In2PAs [P3m1] | GFN1-xTB (tight binding) | average volume per atom 27.2 Å³/atom
γ-TiAl [P4/mmm] | r2SCAN | average volume per atom 16.1 Å³/atom
hcp Re, -2.4% isotropic strain within the (0001) plane | PET-OMAD-S (machine-learned potential) | average volume per atom 14.2 Å³/atom [experimental value: unstrained Re (P63/mmc): volume = 14.71 Å³/atom (diffraction)]
wurtzite ZnTe | r2SCAN+D3(BJ) | average volume per atom 27.8 Å³/atom [experimental value: volume = 27.59 Å³/atom (diffraction)]
Ta2Mo3 [R-3m] | optB88-vdW | average volume per atom 16.7 Å³/atom
antifluorite Rb2S [Fm-3m], +1.6% isotropic strain within the (001) plane | MS2 | average volume per atom 39.6 Å³/atom [experimental value: unstrained Rb2S (Fm-3m): volume = 37.31 Å³/atom (diffraction)]
HfSiC2 [P-4m2], -0.75% isotropic strain within the (001) plane | vdW-DF-C09 | average volume per atom 13.1 Å³/atom
tungsten phosphide WP [P-6m2] | SevenNet-l3i5 (machine-learned potential) | average volume per atom 14.5 Å³/atom [experimental value: WP (Pnma): volume = 14.39 Å³/atom (diffraction)]
Sn4Sb3As [Pm-3m] | PBEsol | average volume per atom 27.1 Å³/atom
TiMo2 [I4/mmm] | PBE | average volume per atom 15.9 Å³/atom
beta-LiAl, at p = 15 GPa | RPBE | average volume per atom 13.3 Å³/atom
niobium carbide Nb2C [P-3m1], at p = 6 GPa | PBEsol | average volume per atom 13.5 Å³/atom
Sr2PBr [R-3m] | PET-MAD-S 1.6 (machine-learned potential) | average volume per atom 31.8 Å³/atom
niobium arsenide NbAs [P-6m2] | PBEsol | average volume per atom 17.1 Å³/atom [experimental value: NbAs (I41md): volume = 17.39 Å³/atom (diffraction)]
rubidium nitride RbN3 [R-3m] | r2SCAN | average volume per atom 23.5 Å³/atom
indium gallium nitride InGaN2 [R-3m] | SevenNet-l3i5 (machine-learned potential) | average volume per atom 11.4 Å³/atom
211 MAX phase Nb2AlC | r2SCAN | average volume per atom 14.5 Å³/atom
bromargyrite (AgBr) | PBE | average volume per atom 24.9 Å³/atom [experimental value: volume = 24.07 Å³/atom (diffraction)]
TiAgIn2 [P3m1] | MACE-MPA-0 (machine-learned potential) | average volume per atom 21.1 Å³/atom
4H-Ag [P63/mmc] | LDA | average volume per atom 16.0 Å³/atom [experimental value: volume = 18.04 Å³/atom (diffraction)]
rock-salt ZrN, at p = 7.5 GPa | optB88-vdW | average volume per atom 11.8 Å³/atom [experimental value: ZrN (Fm-3m) at ambient pressure: volume = 11.99 Å³/atom (diffraction)]
aluminum indium phosphide AlInP2 [P-4m2] | PET-OMAD-S (machine-learned potential) | average volume per atom 22.8 Å³/atom
Hf2CN [R3m] | r2SCAN | average volume per atom 15.2 Å³/atom
In4P3Bi [P-43m] | GFN1-xTB (tight binding) | average volume per atom 30.0 Å³/atom